Computed values

cubic NbRhCoCu [F-43m, No. 216] was studied in DFT (LDA), where its V/N equals 13 A^3/atom.

monoclinic Ni2Ag2Cu3Al3 [Cm, No. 8] (at 9 GPa) was studied in DFT-PBEsol, where its V/N equals 13 A^3/atom.

Within DFT-r2SCAN, tetragonal WIrNi2Ge2 [P4mm, No. 99] is found to have a V/N of 13 A^3/atom.

rhombohedral TiBi2FeO6 [R-3, No. 148] was studied in DFT-PBEsol, where its V/N equals 12 A^3/atom.

KLiZnO2 [C2/m] (+3.6% uniaxial strain along [001]) was studied in SevenNet-l3i5 (machine-learned potential), where its V/N equals 14 A^3/atom.

C7H9NO2Se [P1] was studied in HSE06+D3, where its V/N equals 10 A^3/atom.

orthorhombic Ca3ScNP2 [Immm, No. 71] was studied in MACE-MPA-0+D3(BJ) (machine-learned potential), where its V/N equals 20 A^3/atom.

tetragonal MgHg2Pb2Se5 [I-4m2, No. 119] was studied in DFT-r2SCAN, where its V/N equals 33 A^3/atom.

CsCl-type MnV was studied in PET-OMat-S (machine-learned potential), where its V/N equals 12 A^3/atom. In experiments on it, the volume is 12.19 Å³/atom (diffraction).

orthorhombic Al2ZrO5 [Cmcm, No. 63] was studied in DFT-PBEsol, where its V/N equals 11 A^3/atom.

Within PET-OMat-S (machine-learned potential), tetragonal Nb4Pb3 [I4/mmm, No. 139] is found to have a V/N of 22 A^3/atom.

Within DFT-PBEsol, rhombohedral Cd4SnTe5 [R-3m, No. 166] is found to have a V/N of 28 A^3/atom.

Within DFT (LDA), TaP [I41md] is found to have a V/N of 15 A^3/atom.

Ag2HgGeSOTe2 [P1] (+0.5% biaxial strain in the (001) plane) was studied in optPBE-vdW, where its V/N equals 25 A^3/atom.

tetragonal Nb8V [I4/mmm, No. 139] (uniaxial [001] strain of -2.4%) was studied in PET-MAD-S 1.6 (machine-learned potential), where its V/N equals 18 A^3/atom.

tetragonal CuCo2Al3 [I4/mmm, No. 139] was studied in DFT (LDA), where its V/N equals 11 A^3/atom.

Within DFT-r2SCAN, cubic VSi [Fm-3m, No. 225] is found to have a V/N of 14 A^3/atom.

trigonal Sc6C [P-31m, No. 162] was studied in MS2, where its V/N equals 22 A^3/atom.

orthorhombic germanium antimonide [Pmna, No. 53] was studied in DFT-HSE06, where its V/N equals 24 A^3/atom.

Within DFT-r2SCAN, Ta6Mo [I4/mmm] (at 3 GPa) is found to have a V/N of 17 A^3/atom.

Within DFT-r2SCAN, ZnSnO3 [R32] is found to have a V/N of 11 A^3/atom.

Within HSE03, orthorhombic Ca2GdIr [Cmcm, No. 63] is found to have a V/N of 30 A^3/atom.

Within DFT-HSE06, tetragonal BaRhIrSn2 [I-4m2, No. 119] (ε_biax = +1.2% in the (100) plane) is found to have a V/N of 24 A^3/atom.

Within SevenNet-0 (machine-learned potential), monoclinic PbZnTe2 [C2/m, No. 12] is found to have a V/N of 33 A^3/atom.

Within DFT-r2SCAN, Fe2CoPt2Ni [P4mm] is found to have a V/N of 13 A^3/atom.

monoclinic C2H4N4 [Cc, No. 9] was studied in PET-MAD-S 1.6+D3(BJ) (machine-learned potential), where its V/N equals 10 A^3/atom. Experimentally, it has a volume of 10.35 Å³/atom (296 K, diffraction).

Within DFT-r2SCAN, orthorhombic Nb2MoO8 [Cmm2, No. 35] (at 2.5 GPa) is found to have a V/N of 14 A^3/atom.

Within PET-MAD-S 1.6 (machine-learned potential), tetragonal Ca3In2O6 [I4/mmm, No. 139] is found to have a V/N of 14 A^3/atom.

C12H16CdN2S8 [C2/m] (-0.8% biaxial strain in the (010) plane) was studied in rVV10, where its V/N equals 14 A^3/atom.

Within DFT-r2SCAN, rhombohedral In2B2Al3As7 [R3m, No. 160] is found to have a V/N of 22 A^3/atom.

orthorhombic ordered SrSe0.4S0.4Te0.2 [Immm, No. 71] was studied in DFT-HSE06, where its V/N equals 31 A^3/atom.

Within r2SCAN+D3(BJ), triclinic AuSe2Br6 [P-1, No. 2] (at 4 GPa) is found to have a V/N of 26 A^3/atom.